{"formula": "monoclinic AuBaO2", "sg": "C2/m", "xc": "HSE06", "theoretical lowest direct band-gap energy E_dir [eV]": 2.953}
{"formula": "rhombohedral Ga4ZnAs4S", "sg": "R3m", "xc": "PBEsol", "harmonic average of the effective mass of holes over crystal directions [mₑ]": 0.105}
{"formula": "rhombohedral SnCuAu2", "sg": "R3m", "xc": "HSE06", "ΘD (elastic) [K]": 107.3}
{"formula": "Sr2Au3Ge", "sg": "R-3m", "xc": "LDA", "average DOS within approximately ±0.2 eV of the Fermi level [states/eV per atom]": 0.412}
{"formula": "tetragonal Hf2Pb3O7", "sg": "I4/mmm", "case": "fixed Ba3Hf2O7 cell", "xc": "revPBE0", "lowest zone-centre optic mode frequency (negative when imaginary) [1/cm]": -124.3}
{"formula": "orthorhombic Bi3Ba2", "sg": "Immm", "xc": "PBEsol", "cell volume per atom [Å3/atom]": 37.5, "expt.": "volume = 38.43 Å³/atom (293 K, diffraction)"}
{"formula": "As4Te3SeCl4", "sg": "P1", "xc": "rVV10", "bulk modulus K [GPa]": 28}
{"formula": "trigonal WVNb", "sg": "P-3m1", "xc": "r2SCAN", "cell volume per atom [Å3/atom]": 15.7}
{"formula": "triclinic ordered Sr0.5Ca0.5Sb2", "sg": "P-1", "case": "under biaxial strain of -1% in the (001) plane", "xc": "r2SCAN", "lowest zone-centre optic mode frequency (negative when imaginary) [1/cm]": 45.89}
{"formula": "spinel cadmium gallate", "sg": "Fd-3m", "xc": "r2SCAN", "formation energy [eV per atom]": -1.88, "expt.": "formation enthalpy = -1356 kJ/mol (298 K, Kubaschewski's thermochemical tables)"}
{"formula": "tetragonal CuAgZr2", "sg": "P4mm", "case": "fixed Ti2AgCu cell", "xc": "TM", "average DOS within approximately ±0.2 eV of the Fermi level [states/eV per atom]": 0.514, "average band velocity magnitude at EF [10⁵ m/s]": 5.283}
{"formula": "orthorhombic Cd3Zn2Se2Te3", "sg": "Imm2", "case": "at 2 gigapascals", "xc": "PBEsol", "lowest zone-centre optic mode frequency (negative when imaginary) [1/cm]": 25.30}
{"formula": "tetragonal Al3Fe2Ca", "sg": "P4/mmm", "xc": "TM", "average DOS within approximately ±0.2 eV of the Fermi level [states/eV per atom]": 0.534, "spin polarization ratio near the Fermi energy [%]": -10.87, "maximum local spin moment [μB]": 1.800}
{"formula": "tetragonal NaN3 (sodium azide)", "sg": "I4/mcm", "xc": "LDA", "bulk modulus K [GPa]": 43, "expt.": "NaN3 (C2/m): bulk modulus = 17.56 GPa (equation of state)"}
{"formula": "Hg4ZnSe2Te3", "sg": "Imm2", "case": "+4.5% shear strain between [001] and [010]", "xc": "Stillinger-Weber (force field)", "remark": "without LO-TO splitting", "highest Γ-point phonon frequency [1/cm]": 288}
{"formula": "chalcopyrite MgSiN2", "sg": "I-42d", "xc": "r2SCAN", "lowest zone-centre optic mode frequency (negative when imaginary) [1/cm]": 304.4, "average κL at room temperature [W/(m K)]": 66.91, "in-plane (⊥ c) lattice thermal conductivity at room temperature [W/(m K)]": 69.85, "κL,c(300 K) [W/(m K)]": 61.04, "isotropic average of the lattice thermal conductivity tensor at room temperature in the absence of isotopic disorder [W/(m K)]": 71.64, "expt.": "MgSiN2 (Pna21): thermal conductivity = 23 W/(m K) (polycrystal, 300 K), thermal conductivity = 21.9 W/(m K) (ceramic)"}
{"formula": "monoclinic SnCu2MgSeTe3", "sg": "Cm", "xc": "r2SCAN50", "theoretical E_gap [eV]": 3.07}
{"formula": "orthorhombic PbAg2S3", "sg": "Cmc21", "xc": "r2SCAN", "bulk modulus K [GPa]": 52}
{"formula": "rhombohedral B2NP", "sg": "R3m", "case": "under biaxial strain of -0.75% in the (0001) plane", "xc": "SOGGA", "average DOS within approximately ±0.2 eV of the Fermi level [states/eV per atom]": 0.051, "E_strain [meV atom⁻¹]": 1.649, "mean in-plane stress (negative in compression) [GPa]": -3.713}
{"formula": "monoclinic Pb2Zn2AsP2Sb", "sg": "C2", "xc": "PBEsol", "bulk modulus K [GPa]": 55}
{"formula": "rhombohedral BiAlCa2O6", "sg": "R3", "xc": "MACE-MPA-0 (machine-learned potential)", "C44 [GPa]": 49.84, "Poisson's ratio (Voigt–Reuss–Hill average)": 0.300, "vL (polycrystal) [km s⁻¹]": 6.007, "vt (polycrystal) [km s⁻¹]": 3.211, "ΘD (elastic) [K]": 451.3}
{"formula": "orthorhombic Zn3MgSe3Te", "sg": "Amm2", "case": "under biaxial strain of -1.5% in the (001) plane", "xc": "r2SCAN", "theoretical E_gap [eV]": 1.70}
{"formula": "rhombohedral PbSi3Ge4", "sg": "R3m", "case": "under biaxial strain of -2.25% in the (0001) plane", "xc": "HSE06", "theoretical E_gap [eV]": 0.00}
{"formula": "Ti2AgPdGa2", "sg": "P-6m2", "case": "at 12 GPa", "xc": "HSE06", "theoretical E_gap [eV]": 0.00}
{"formula": "tetragonal Al3P2As", "sg": "I-4m2", "case": "+1.5% (001) biaxial strain, out-of-plane dimension fixed", "xc": "SCAN", "theoretical E_gap [eV]": 1.82}
{"formula": "tetragonal Ga2Mg4BaSi", "sg": "P4/mmm", "xc": "r2SCAN", "formation energy [eV per atom]": -0.31}
{"formula": "spinel magnesium orthosilicate", "xc": "r2SCAN", "formation energy [eV per atom]": -3.02, "expt.": "formation enthalpy = -2133.2 kJ/mol (γ (spinel), 298 K, assessed from calorimetry and phase equilibria)"}
{"formula": "AuAl4Si", "sg": "P4/mmm", "xc": "PBEsol", "cell volume per atom [Å3/atom]": 17.9}
{"formula": "LuZnGa2", "sg": "P4/mmm", "xc": "HSE06", "ΘD (elastic) [K]": 322.9}
{"formula": "trigonal InBaGeH", "sg": "P3m1", "xc": "SevenNet-0 (machine-learned potential)", "bulk modulus K [GPa]": 29}
{"formula": "tetragonal Sn2NiZnY", "sg": "I-4m2", "case": "fixed YZnNiGe2 cell", "xc": "r2SCAN", "remark": "without LO-TO splitting", "highest Γ-point phonon frequency [1/cm]": 294}
{"formula": "monoclinic RhCoNb10", "sg": "C2/m", "case": "under biaxial strain of +1.5% in the (100) plane", "xc": "PBEsol", "lowest zone-centre optic mode frequency (negative when imaginary) [1/cm]": -56.65}